MoTe2 (molybdenum ditelluride) [No. 186], atomically thin sheet, 2 layers thick by MS1 -> electron affinity 3.86 eV; vs observed: MoTe2 (P63/mmc): electron affinity = 4.14 eV (film, 5.6 nm, UPS valence edge combined with the Tauc gap)
Ca2AgAuAs2, (11-20) film, about 9 Å thick by HSE06 (remark: doubtful: this k-mesh is coarse for a metal) -> electron affinity 3.34 eV
Cu2SiO3(110) surface [No. 36], 14.0 Å slab by GAM -> electron affinity 4.72 eV
ordered InSe0.5S0.5, neutral In vacancy (next to 1 In, 2 S and 1 Se) in a sheet, simulation box of 32 atoms by HISS (remark: doubtful) -> electron affinity 6.47 eV
SnHg3Se4(100) surface [No. 121], 15.7 Å slab by r2SCAN -> electron affinity 4.40 eV
CrAsTe(100) surface [No. 29], 6.3 Å slab by HSE06 -> electron affinity 4.71 eV
ordered GeSe0.5Te0.5(11-20) surface [No. 160], 4.1 Å slab by r2SCAN -> electron affinity 4.03 eV
HfPt3S8 [No. 12], atomically thin sheet, 2 layers thick by TASK -> electron affinity 4.97 eV
MgPb4Se5(100) surface [No. 12], 18.3 Å slab by HISS+SOC -> electron affinity 3.92 eV
TlCdSb, (010) thin film, thickness ≈ 10 Å, Na substituted for the outermost Tl by r2SCAN -> electron affinity 3.31 eV
Ca3N2 (calcium nitride) [No. 164], (11-20)-oriented surface, 7.7 Å slab by PBEsol -> electron affinity 2.13 eV
CaAuP(11-20) surface [No. 194], 8.5 Å slab by AM05 -> electron affinity 2.78 eV
GaAl4PAs4 [Cm], (010) surface, 6.0 Å film by HSE06 -> electron affinity 4.86 eV
La2OS2(010) surface [No. 36], 7.6 Å slab by HISS+SOC -> electron affinity 2.25 eV
Ge2O3, neutral Ge vacancy (3-fold site) in a sheet, simulation box of 30 atoms by optB88-vdW (remark: doubtful) -> electron affinity 3.26 eV
RbNa2H3(010) surface [No. 71], 9.5 Å slab by PBEsol -> electron affinity 0.85 eV
ordered Hg0.5Zn0.5S0.25Te0.75(010) surface [No. 8], 10.8 Å slab by r2SCAN -> electron affinity 4.21 eV
ordered In0.5Ga0.5N, (100) thin film, ~8 Å slab cut parallel to {11-20} of the hexagonal parent structure, with Y occupying the outermost In sites by HISS -> electron affinity 2.11 eV
pyrite-type lead dioxide(110) surface [No. 205], 5.7 Å slab by LDA -> electron affinity 6.77 eV
Mg2Zn3Te5 [I-4m2], (100) surface, 8.8 Å film by PBEsol -> electron affinity 3.49 eV
AgInSe2 (silver indium selenide), (11-20) thin film, thickness t ≈ 9 Å (ordered-cell indices) by PBEsol -> electron affinity 4.77 eV
CsSrCl3 [P4/mbm], (100) surface, 3.9 Å film by HSE12s -> electron affinity 1.92 eV
GdCuO2, (11-20) film, about 7 Å thick (on the ordered crystal's own axes), with La for the outermost Gd by HSE06 -> electron affinity 0.97 eV
ordered Sn0.8Ge0.2Te(100) surface [No. 79], 9.8 Å slab by HSE12 -> electron affinity 3.43 eV